Simulation summary

monoclinic Y<sub>2</sub>TcO<sub>5</sub> (space group C2/m, no. 12) (kelvin: 600) was studied in PBEsol+DMFT on the frontier bands at 600 K, paramagnetic, where its paramagnet's gap by DMFT on the frontier bands equals 2.5 eV, its paramagnet's lasting local moment along one axis by DMFT on the frontier bands equals 2 μB and its instantaneous local moment along one axis by DMFT on the frontier bands equals 1.98 μB.
orthorhombic Cs<sub>3</sub>CuO<sub>3</sub> (space group Cmcm, no. 63) (bands: r2scan, kelvin: 600) was studied in r²SCAN+DMFT on the frontier bands at 600 K, paramagnetic, where its paramagnet's gap by DMFT on the frontier bands equals 4.0 eV and its paramagnet's lasting local moment along one axis by DMFT on the frontier bands equals 2 μB.
Within PBEsol+DMFT on the frontier bands at 600 K, paramagnetic, monoclinic VF<sub>4</sub> (space group P2<sub>1</sub>/c, no. 14) (kelvin: 600) is found to have a paramagnet's gap by DMFT on the frontier bands of 5.1 eV, a paramagnet's lasting local moment along one axis by DMFT on the frontier bands of 1 μB and an instantaneous local moment along one axis by DMFT on the frontier bands of 1 μB.
Within r²SCAN+DMFT on the frontier bands at 600 K with U = 4 eV and J = 0.52 eV, paramagnetic, O3-NaTiO2 (space group R-3m) (u: 4.0, j: 0.52, bands: r2scan, kelvin: 600) is found to have a paramagnet's gap by DMFT on the frontier bands of 0.0 eV.
monoclinic MnB<sub>2</sub>O<sub>4</sub> (space group Pc, no. 7) (kelvin: 600) was studied in PBEsol+DMFT on the frontier bands at 600 K, paramagnetic, where its paramagnet's gap by DMFT on the frontier bands equals 6.4 eV, its paramagnet's lasting local moment along one axis by DMFT on the frontier bands equals 5 μB and its instantaneous local moment along one axis by DMFT on the frontier bands equals 5 μB.
rhombohedral CaLaV<sub>2</sub>O<sub>6</sub> (space group R32, no. 155) (j: 0.64, bands: pbesol, kelvin: 600) was studied in PBEsol+DMFT on the frontier bands at 600 K with J = 0.64 eV, paramagnetic, where its paramagnet's gap by DMFT on the frontier bands equals 0.0 eV, its mass enhancement by DMFT on the frontier bands equals 2.6, its electronic heat capacity coefficient γ by DMFT on the frontier bands, per formula unit equals 30.0 mJ/(mol K²), its paramagnet's lasting local moment along one axis by DMFT on the frontier bands equals 1 μB and its instantaneous local moment along one axis by DMFT on the frontier bands equals 1.45 μB.
trigonal VSCl (space group P-3m1, no. 164) (kelvin: 600) was studied in PBEsol+DMFT on the frontier bands at 600 K, paramagnetic, where its paramagnet's gap by DMFT on the frontier bands equals 0.7 eV, its paramagnet's lasting local moment along one axis by DMFT on the frontier bands equals 2 μB and its instantaneous local moment along one axis by DMFT on the frontier bands equals 1.99 μB.
Within r²SCAN+DMFT on the frontier bands at 600 K, paramagnetic, TiTcO4 (space group I41md) (bands: r2scan, kelvin: 600) is found to have a paramagnet's gap by DMFT on the frontier bands of 1.4 eV and a paramagnet's lasting local moment along one axis by DMFT on the frontier bands of 2.9 μB.
zircon-type YCrO<sub>4</sub> (bands: r2scan, kelvin: 600) was studied in r²SCAN+DMFT on the frontier bands at 600 K, paramagnetic, where its paramagnet's gap by DMFT on the frontier bands equals 2.8 eV, its paramagnet's lasting local moment along one axis by DMFT on the frontier bands equals 1 μB and its instantaneous local moment along one axis by DMFT on the frontier bands equals 1 μB.
Within r²SCAN+DMFT on the frontier bands at 600 K, paramagnetic, alpha-Cu<sub>2</sub>V<sub>2</sub>O<sub>7</sub> (bands: r2scan, kelvin: 600) is found to have a paramagnet's gap by DMFT on the frontier bands of 1.9 eV and a paramagnet's lasting local moment along one axis by DMFT on the frontier bands of 1 μB. When Cu2V2O7 (Fdd2) is measured, the band gap is 2.13 eV (powder, diffuse reflectance).
Within PBEsol+DMFT on the frontier bands at 600 K, paramagnetic, monoclinic RbAgF<sub>5</sub> (space group P2<sub>1</sub>, no. 4) (kelvin: 600) is found to have a paramagnet's gap by DMFT on the frontier bands of 3.8 eV, a paramagnet's lasting local moment along one axis by DMFT on the frontier bands of 1 μB and an instantaneous local moment along one axis by DMFT on the frontier bands of 1 μB.
Within PBEsol+DMFT on the frontier bands at 600 K, paramagnetic, Rb2FeCl4 (space group I4/mmm) (bands: pbesol, kelvin: 600) is found to have a paramagnet's gap by DMFT on the frontier bands of 3.1 eV and a paramagnet's lasting local moment along one axis by DMFT on the frontier bands of 4 μB.